DFT results

We ran HSE06+BSE on Ga₂AlN₃ in Imm2 and found that its refractive index at 589 nm with excitons is 2.304.

We ran r²SCAN on CuAu-ordered CuInS2 in P-4m2 and found that its density is 4.744 g/cm³, its mean distance to the nearest neighbour is 2.357 Å, its lattice constant a is 3.933 Å, its lattice constant c is 5.489 Å and its shortest distance from Cu to another atom is 2.313 Å. In the lab, it shows a = 3.932, c = 5.498 Å (single crystal, single-crystal X-ray diffraction). In the lab, CuInS2 (roquesite, I-42d) shows a density of 4.78 g/cm³ (calculated from cell, X-ray cell).

When ordered Sr₁.₇₅Ca₀.₂₅As in R3m (fixed Sr₇CaP₄ cell) is calculated with HISS, the density of states within about 0.4 eV of the Fermi level is 0.405 states/eV per atom.

We ran optPBE-vdW on LaAuGe in P-6m2 and found that its density of states within about 0.2 eV of the Fermi level is 0.683 states/eV per atom and its mean Fermi velocity is 2.982 10⁵ m/s.

We ran LDA on Al₆CuAg in Fm-3m and found that its lowest optical phonon at the zone centre (negative if imaginary) is 67.05 cm⁻¹.

When Fe₂BaSbAs in I4mm is calculated with r²SCAN, the density of states within about 0.2 eV of the Fermi level is 0.699 states/eV per atom.

We ran LDA on SnAg₇ in Fm-3m ((111) in-plane biaxial strain of +0.5%) and found that its computed band gap is 0.00 eV.

We ran HSE06+D3 on trigonal Se in P3121 (+1.5% uniaxial strain along [1-100], other dimensions held) and found that its computed band gap is 2.15 eV. Measurements on unstrained Se (hexagonal, P3121) find a band gap of 1.74 eV (300 K, direct).

When silicon monotelluride in Cmc2₁ (-3% equibiaxial strain in (010), other strain components zero) is calculated with r²SCAN+D3(BJ) (remark: without LO-TO splitting), the top optical phonon is 538 cm-1.

When Pt₃V in Pm-3m (-1.5% uniaxial deformation along [001]) is calculated with PBEsol, the net moment is 0.31 μB/atom. Experimentally, unstrained Pt3V (Cu3Au type, Pm-3m) has a saturation moment per atom of 0.0253 μB (atomically ordered).

We ran PBEsol on InAl₄P₃Se₃ in Pmm2 and found that its bulk modulus is 51 GPa.

When Cu₄RuTi in F-43m (fixed TiAgCu₄ cell) is calculated with LDA, the density of states within about 0.2 eV of the Fermi level is 1.071 states/eV per atom.

We ran PBEsol on W₃Si₄ in I4/mmm and found that its elastic constant C33 is 501.8 GPa, its elastic constant C44 is 222.9 GPa, its Poisson's ratio (Hill average) is 0.194, its longitudinal speed of sound in a polycrystal is 6.573 km/s, its transverse speed of sound in a polycrystal is 4.052 km/s and its elastic Debye temperature is 556.6 K.

When InB₄NAs₄ in R3m is calculated with r²SCAN, the lowest optical phonon at the zone centre (negative if imaginary) is 66.60 cm⁻¹.

We ran r²SCAN on CaMg2AsP in P3m1 (1 + 1 superlattice) and found that its hole mass (harmonic mean over directions) is 0.351 m_e and its highest zone-centre vibration of the computed cell is 311.9 cm⁻¹.

We ran EAM (force field) on Ni₃Pt₂ in R-3m (remark: without LO-TO splitting) and found that its top optical phonon is 285 cm-1.

When Al₅GaSb₆ in P-4m2 is calculated with PBEsol (remark: without LO-TO splitting), the top optical phonon is 335 cm-1.

We ran PET-OMat-S (machine-learned potential) on rhombohedral elemental bismuth ((11-20) in-plane biaxial strain of -0.8%) (remark: without LO-TO splitting) and found that its top optical phonon is 100 cm-1. In experiments on unstrained Bi (A7, R-3m), the highest zone-centre phonon is 2.9 THz, or 96.7 cm⁻¹ (A1g mode, pump-probe coherent phonon).

We ran rigid-ion Morse (force field) on Li2BaSnO4 in I-42m and found that its volume is 13.9 Å³/atom.

We ran LDA on CaMgS2 in P4/mmm and found that its hole mass (harmonic mean over directions) is 0.433 m_e.

When IrSrGe₃ in Fmm2 is calculated with HSE06, the computed band gap is 0.00 eV.

When RbTaO3 in Pm-3m is calculated with PET-OMat-S (machine-learned potential), the volume is 13.5 Å³/atom. In experiments on RbTaO3 (C2/m), the volume is 16.53 Å³/atom (diffraction).

When BiGaCd₂O₆ in R3 is calculated with PBE0+SOC, the computed smallest direct gap is 2.261 eV, the shear modulus (Hill average) is 67.12 GPa, the Young's modulus (Hill average) is 176.6 GPa, the elastic constant C11 is 295.0 GPa, the elastic constant C12 is 146.7 GPa and the elastic constant C13 is 98.86 GPa.

We ran M08-SO on Zr₃SSe₅ in P3m1 and found that its computed band gap is 3.28 eV.